Calculated properties

compound & symmetry & functional & volume [Å³/atom] & expt. \\
\hline
PuK3Cs2O6 & C2/m & r2SCAN & 20.9 & - \\
La3Pd2Sb4 & C2/m & r2SCAN+rVV10 & 26.8 & - \\
Cs4H2BrCl & P2/m & r2SCAN+rVV10 & 37.6 & - \\
RhAcBa2O6 & C2/m & r2SCAN & 16.2 & - \\
NiGeF6 & P-31c & r2SCAN+U & 11.1 & - \\
GaSc4GeN2 & P-6m2 & r2SCAN & 15.5 & - \\
C16H24N6O6S2 & P-1 & r2SCAN+rVV10 & 9.2 & - \\
RhBaF5 & P2_12_12_1 & r2SCAN & 14.2 & - \\
Y2Cu2Au & C2/m & r2SCAN & 20.6 & - \\
CaMg2Al6O12 & P-6 & r2SCAN & 8.8 & - \\
HgSr2F6 & Immm & r2SCAN & 15.5 & - \\
Ga4PdRu3 & Pmmm & r2SCAN & 13.7 & - \\
Sr7Ba5 & C2/m & r2SCAN & 59.3 & - \\
Ir5Mn3 & Cmmm & r2SCAN & 13.8 & - \\
C4H8I2N4Zn & P2_1/c & r2SCAN+rVV10 & 14.0 & - \\
Ag2Zn8Al3 & P2/m & r2SCAN & 15.9 & - \\
Ag4Te3S8 & R-3m & r2SCAN & 23.3 & - \\
RhNi2Si2 & C2/m & r2SCAN & 12.0 & - \\
Ti4VN & Cmc21 & r2SCAN & 14.6 & - \\
CoFe3 & Immm & r2SCAN & 11.5 & - \\
Fe3V2SbP6O24 & R3 & r2SCAN+U & 12.3 & - \\
Ga3La & P6_3/mmc & r2SCAN & 21.6 & - \\
Au2K3RbAs2 & Pm & r2SCAN+rVV10 & 29.5 & - \\
SnIn2Pt9 & P4/mmm & r2SCAN & 16.2 & - \\
RaPb2BrF5 & P4/nmm & r2SCAN & 19.7 & - \\
V5GeB2 & I4/mcm & r2SCAN & 11.3 & - \\
C4H8N2NiO6 & P2_1/c & r2SCAN+U+rVV10 & 10.1 & volume 10.49 Å³/atom (233 K, diffraction) \\
Al5CrSc & P4/mmm & r2SCAN & 17.4 & - \\
Cu2PtSc & Pmmn & r2SCAN & 14.6 & - \\
ZnRu3Y3 & Cmcm & r2SCAN & 20.6 & - \\
V2NbTaO6 & R3 & r2SCAN+U & 11.3 & - \\
KSbTe2S6 & R3 & r2SCAN+rVV10 & 28.6 & - \\